Computed values

compound  symmetry  system  method  bulk modulus [GPa]  lab value
trigonal NbSiC<sub>2</sub>  P3m1, no. 156  P3m1 configuration, 38% heteroatomic pairs  PET-OMAD-S (machine-learned potential)  194  -
rocksalt yttrium arsenide  -  -  DFT-PBE  79  -
NbW3Se8  Imm2  -  GFN1-xTB (tight binding)  54  -
monoclinic TiTa<sub>4</sub>NbC<sub>6</sub>  Cm, no. 8  -  PET-OMAD-S (machine-learned potential)  289  -
face-centered cubic zirconium  -  -  DFT-PBEsol  97  Zr (P63/mmc): bulk modulus = 89.8 GPa
orthorhombic CoPd<sub>3</sub>Ni<sub>2</sub>  Amm2, no. 38  -  EAM (force field)  161  -
orthorhombic TaZr<sub>2</sub>MoB<sub>8</sub>  Pmmm, no. 47  -  PET-OMat-S (machine-learned potential)  257  -
tetragonal ordered Sc<sub>0.5</sub>In<sub>0.5</sub>N  P4/mmm, no. 123  -  PET-MAD-S 1.6 (machine-learned potential)  195  -
Sn2C5Si  R3m  -  PET-OMAD-S (machine-learned potential)  149  -
orthorhombic KLaHf<sub>2</sub>O<sub>6</sub>  Pmm2, no. 25  -  MACE-MPA-0 (machine-learned potential)  144  -
rhombohedral ordered MgSe<sub>0.5</sub>Te<sub>0.5</sub>  R3m, no. 160  -  DFT-PBEsol  41  -
monoclinic ordered Sc<sub>0.25</sub>In<sub>0.25</sub>Al<sub>0.5</sub>N  P2/m, no. 10  -  DFT-PBEsol  223  -
cubic Pt (platinum)  Fm-3m, no. 225  -  DFT-PBE  249  bulk modulus = 279 GPa
rhombohedral Co<sub>2</sub>AgCu<sub>2</sub>  R-3m, no. 166  -  MACE-MPA-0 (machine-learned potential)  130  -
L12 ScIn<sub>3</sub>  -  -  DFT-PBEsol  66  -
Nb3AlC2  P63/mmc  -  DFT (r2SCAN)  211  -
tetragonal Na<sub>2</sub>AgInP<sub>2</sub>  P-4m2, no. 115  -  DFT-PBE  42  -
TiSSe  P-3m1  on the lattice of HfSSe  rev-vdW-DF2  14  -
tetragonal LaSc<sub>2</sub>S<sub>4</sub>I  P4/mmm, no. 123  keeping the LaSc<sub>2</sub>S<sub>4</sub>Br lattice  PET-MAD-S 1.6 (machine-learned potential)  58  -
cubic Ag (silver)  Fm-3m, no. 225  -  PET-OMat-S (machine-learned potential)  87  bulk modulus = 105 GPa (adiabatic)
MgPb3  Pm-3m  -  MACE-MPA-0 (machine-learned potential)  40  -
orthorhombic CoRhPt<sub>2</sub>Cu<sub>2</sub>  Pmm2, no. 25  -  PET-OMat-S (machine-learned potential)  191  -
rocksalt scandium nitride  -  keeping the HfN lattice  DFT-PBEsol  192  ScN (Fm-3m): bulk modulus = 221 GPa (powder, synchrotron XRD in a diamond anvil cell to 53.9 GPa)
InAlO3  P63/mmc  on the lattice of InGaO3  DFT-PBEsol  153  -